{"compound": "TiNi3", "space_group": "Pmmn", "method": "PET-OMat-S (machine-learned potential)", "volume [Å³/atom]": 12, "measured": "TiNi3 (P63/mmc): volume 11.67 Å³/atom (diffraction)"}
{"compound": "Al3Ru2Nb", "space_group": "P4/mmm", "system": "+3.38% [001]/[100] shear strain", "method": "hybrid DFT (HSE06)", "N(E) within ~0.2 eV of E_F [states/eV per atom]": 0.329}
{"compound": "AlSc2YC", "space_group": "P4/mmm", "method": "vdW-DF2", "lowest ω_opt(Γ) (< 0 if imaginary) [cm⁻¹]": 125.1}
{"compound": "TiSn2PtSe8", "space_group": "P2/m", "method": "vdW-DF2", "theoretical bandgap [eV]": 0.0}
{"compound": "KHBr2", "space_group": "I4/mcm", "system": "+1.5% [001]/[100] shear strain", "method": "optB88-vdW", "harmonic average of the effective mass of holes over crystal directions [m_0]": 0.982, "strain energy [meV per atom]": 0.105, "τ_shear [GPa]": 0.089}
{"compound": "CuCoCa2O4", "space_group": "Immm", "system": "ordered Immm structure with 100% unlike-atom pairs", "method": "hybrid DFT (HSE06)", "theoretical bandgap [eV]": 0.0}
{"compound": "SnCuAu2", "space_group": "Fm-3m", "method": "DFT-LDA", "N(E) within ~0.2 eV of E_F [states/eV per atom]": 0.263, "average electron speed at the Fermi level [10⁵ m/s]": 9.503}
{"compound": "PbIr", "space_group": "P6_3/mmc", "method": "optB88-vdW", "N(E) within ~0.2 eV of E_F [states/eV per atom]": 0.591, "average electron speed at the Fermi level [10⁵ m/s]": 5.148, "shear modulus (VRH average) [GPa]": 40.65, "Hill Young's modulus E_H [GPa]": 110.5, "elastic stiffness c11 [GPa]": 155.1, "elastic stiffness c12 [GPa]": 107.2}
{"compound": "germanium(IV) oxide", "space_group": "I4_1/amd", "method": "r2SCAN+rVV10", "remark": "doubtful: it includes the strain energy of another functional's geometry", "energy per atom referenced to the C2/m structure [meV per atom]": -157.2}
{"compound": "Al2GaInSb4", "space_group": "P222", "method": "MACE-MPA-0 (machine-learned potential)", "formation energy per atom [eV atom⁻¹]": 0.0}
{"compound": "VTe5", "space_group": "Cmcm", "method": "hybrid DFT (HSE06)", "theoretical bandgap [eV]": 0.0}
{"compound": "C16H6S6", "space_group": "C2/c", "method": "HSE06+D3(BJ)", "conduction-band effective mass [m_0]": 2.95}
{"compound": "Ti4EuBa3O10", "space_group": "I4/mmm", "method": "MACE-MPA-0 (machine-learned potential)", "formation energy per atom [eV atom⁻¹]": -3.0}
{"compound": "NbScSr2O6", "space_group": "P4/mbm", "method": "vdW-DF2", "remark": "doubtful", "harmonic average of the effective mass of holes over crystal directions [m_0]": 1.076}
{"compound": "Sc3Pb7", "space_group": "Cmmm", "method": "DFT (PBEsol)", "formation energy per atom [eV atom⁻¹]": -0.2}
{"compound": "AlInSe2", "space_group": "R-3m", "method": "TM", "formation energy per atom [eV atom⁻¹]": -0.6}
{"compound": "PbHgSrBa", "space_group": "F-43m", "method": "r2SCAN+rVV10", "remark": "doubtful: it includes the strain energy of another functional's geometry", "formation energy per atom [eV atom⁻¹]": -0.7}
{"compound": "CuAg7", "space_group": "Cmmm", "method": "r2SCAN-L", "remark": "doubtful: it includes the strain energy of another functional's geometry", "formation energy per atom [eV atom⁻¹]": 0.1}
{"compound": "Ba3S", "space_group": "Cmme", "method": "r2SCAN+D3(BJ)", "formation energy per atom [eV atom⁻¹]": -1.0}
{"compound": "8H-carborundum", "system": "+5.4% [11-20]/[1-100] shear strain", "method": "r2SCAN+rVV10", "onset energy of strong light absorption (abs. coeff. 10/μm) [eV]": 5.045, "R(589 nm) [%]": 20.55, "real part of the complex refractive index at 589 nm": 2.659, "589 nm extinction coefficient": 0.000, "real part of the complex refractive index at 193 nm": 4.024, "193 nm extinction coefficient": 1.162, "measured": "unstrained SiC (wurtzite, P63mc): refractive index 2.654"}
{"compound": "W3Nb2", "space_group": "R-3m", "method": "HSE12", "theoretical bandgap [eV]": 0.0}
{"compound": "RhTa", "space_group": "Pmma", "method": "SevenNet-l3i5 (machine-learned potential)", "B_0 [GPa]": 237}
{"compound": "SnGeAs2", "space_group": "I-42d", "method": "DFT (PBEsol)", "D_calc [g/cm^3]": 5.945, "mean NN distance [Å]": 2.559, "unit cell dimension a [Å]": 6.924, "unit-cell edge length c [Å]": 7.951, "mean Sn-site bond distance (CN = 4) [Å]": 2.834}
{"compound": "Ga2S2Te", "space_group": "I4_1md", "system": "-3% (110) biaxial strain", "method": "hybrid DFT (HSE06)", "unit cell dimension a [Å]": 7.117, "unit-cell edge length c [Å]": 9.945, "D_calc [g/cm^3]": 4.373, "mean NN distance [Å]": 2.334, "shortest bond length from Ga to its first coordination sphere [Å]": 2.278, "maximum first-shell bond length around gallium [Å]": 2.558}
{"compound": "TlOsBr6", "space_group": "R-3m", "system": "+0.75% uniaxial deformation along [11-20]", "method": "DFT (PBEsol)", "remark": "doubtful", "harmonic average of the effective mass of holes over crystal directions [m_0]": 1.194}
{"compound": "hexagonal tungsten monocarbide", "space_group": "P-6m2", "system": "-1.2% uniaxial deformation along [1-100]", "method": "DFT-LDA", "N(E) within ~0.2 eV of E_F [states/eV per atom]": 0.146, "strain energy [meV per atom]": 2.742, "applied uniaxial stress (σ > 0 for tension) [GPa]": -7.454}
{"compound": "ScInB2N4", "space_group": "P3m1", "method": "MACE-MPA-0 (machine-learned potential)", "lowest ω_opt(Γ) (< 0 if imaginary) [cm⁻¹]": -36.62}
{"compound": "Nb3C2", "space_group": "P4/mbm", "method": "WC", "theoretical bandgap [eV]": 0.0}
{"compound": "NiPtSi2", "space_group": "Pm", "system": "-1.6% (001) biaxial strain", "method": "DFT (r2SCAN)", "N(E) within ~0.4 eV of E_F [states/eV per atom]": 0.287, "strain energy [meV per atom]": 6.709, "direction-averaged in-plane stress σ_ip (positive for tension) [GPa]": -4.972}
{"compound": "PtPd6", "space_group": "C2/m", "method": "DFT (r2SCAN)", "volume [Å³/atom]": 15}
{"compound": "Ti5C3P2", "space_group": "R-3m", "method": "r2SCAN+SOC", "N(E) within ~0.2 eV of E_F [states/eV per atom]": 0.454}
{"compound": "elemental sulfur", "space_group": "P4_2/mnm", "system": "external pressure of 4 GPa", "method": "HSE06+D3(BJ)", "remark": "doubtful", "N(E) within ~0.2 eV of E_F [states/eV per atom]": 0.279, "average electron speed at the Fermi level [10⁵ m/s]": 10.43}